Within r2SCAN, TiMo2B6 (R-3m) is found to have an energy of formation of -0.67 eV/atom. LiNiSi2O6 (C2/c, #15) was studied in r²SCAN+U, where its energy of formation equals -2.43 eV/atom. Mg2GaSi2N5 (P21) was studied in HSE06, where its calculated least direct gap equals 5.14 eV. Mn2RhGe (F-43m, #216) was studied in r2SCAN (remark: the magnetic order is undecided), where its largest atomic moment equals 3.81 μB, its magnetisation equals 0.07 T, its size of the spin polarisation at Fermi level equals 28 % and its lead of parallel spins over the best other order equals -148 meV per magnetic atom. Within r²SCAN+rVV10, CrO3 (P-1, #2) is found to have a volume of 12.6 Å³/atom. When CrO3 (Ama2) is measured, the volume is 14.71 Å³/atom (diffraction). Within r²SCAN+U, Mn2O3 (Pca21, #29) is found to have an energy of formation of -1.94 eV/atom. Experiment gives Mn2O3 (bixbyite, Ia-3) a formation enthalpy of -959 kJ/mol (298 K). Cs2Cr3S4 (Cm) was studied in r²SCAN+rVV10, where its largest atomic moment equals 3.16 μB, its magnetisation equals 0.00 T and its lead of parallel spins over the best other order equals -191 meV per magnetic atom. Within rev-vdW-DF2, NbSe2Br2 (C2/m) is found to have an energy of formation of -0.78 eV/atom. Cs4MnSe4 (Ama2, #40) was studied in r²SCAN+rVV10, where its density equals 4.31 g/cm³, its energy above competing phases equals 95 meV/atom and its cohesive energy equals 3.09 eV/atom. Within r2SCAN, NaCrOS (I41md, #109) is found to have a net moment of 0.75 μB/atom. CaGaO(BO3) (Ccc2) was studied in r2SCAN, where its energy of formation equals -2.71 eV/atom. Rb2Pt3Au2 (R-3m, #166) was studied in r2SCAN, where its density equals 10.70 g/cm³, its cohesive energy equals 3.70 eV/atom and its states at Fermi level equals 0.69 per eV per atom.